Computed values

Formula & Space group & Case & Functional & Remark & Result & observed \\
\hline
calcium magnesium silicide & P6$_{3}$/mmc, no. 194 & (0001) surface plane & r2SCAN & perhaps lowered by a distortion & specific surface energy 0.8 J/m2 & - \\
CaTmBC$_{2}$ & I4mm, no. 107 & (110) surface plane & RPBE & - & E$_{a}$(NH$_{3}$(g) dissociative adsorption, RPBE) 0.00 eV; RPBE energy barrier for NH$_{3}$ dissociation from the molecularly adsorbed state 0.58 eV; transition-state energy E$_{TS}$ for dissociative adsorption of NH$_{3}$ with the RPBE functional -0.02 eV; non-dissociative NH$_{3}$ adsorption energy with the RPBE functional -0.60 eV; DFT-RPBE energy of side-by-side NH$_{3}$ dissociation products -1.67 eV & - \\
zinc-blende GaP & F-43m & (110) surface & HSE06, with the vacuum from r2SCAN+rVV10 & - & E$_{vac}$ − E$_{VBM}$ (HSE06) 5.76 eV; electron affinity χ calculated with HSE06 3.47 eV & ionisation energy 5.95 eV ((110) face), electron affinity 3.74 eV ((110) face, photoemission ionisation energy less the band gap) \\
NdNiSn & Pnma, no. 62 & - & r2SCAN & - & ρ 8.21 g cm⁻³; energy relative to competing phases -11 meV atom⁻¹; DOS(E$_{F}$) 0.78 per eV per atom & - \\
Cu on Ir(111) at +1.5% strain and 400 °C & - & - & RPBE harmonic vibrations & - & CO–metal stretching vibration frequency in the atop geometry 412 cm-1; C–O stretching wavenumber of CO adsorbed at a top site 2039 cm-1 & - \\
Gd$_{2}$MgNi$_{2}$ & P4/mbm, no. 127 & - & r2SCAN & - & ρ 7.41 g cm⁻³; DOS(E$_{F}$) 0.72 per eV per atom & - \\
Mg$_{2}$ZnI$_{6}$ & P$\bar{3}$1m, no. 162 & (2$\bar{1}$$\bar{1}$2) surface plane & r2SCAN+rVV10 & - & specific surface energy 0.2 J/m2 & - \\
PbThTe$_{3}$ & Pnma, no. 62 & - & r2SCAN+rVV10 & - & net spin moment 0.0 μB/atom & - \\
MoS2: monolayer MoS2 with 2 C and 2 H added, and 2 S removed, structure c31b6c & - & - & PBEsol & - & energy change from the start -0.25 eV & - \\
Mg$_{2}$Ga & I4/mmm, no. 139 & (115) surface plane & r2SCAN & perhaps lowered by a distortion & specific surface energy 0.6 J/m2 & - \\
Si(O)–Si dimer terminated by HS (left) and F (right) at a strain of +0.5% & - & - & PBE & - & sum of the strain and steric energies 0.99 eV per dimer; ionization energy 5.28 eV & - \\
ScGeSbO6 & P321 & - & NEVPT2 & - & energy of the ⁴T2 crystal-field band of trivalent chromium 1.98 eV; Cr³⁺ ⁴T1(F) band energy 2.98 eV & - \\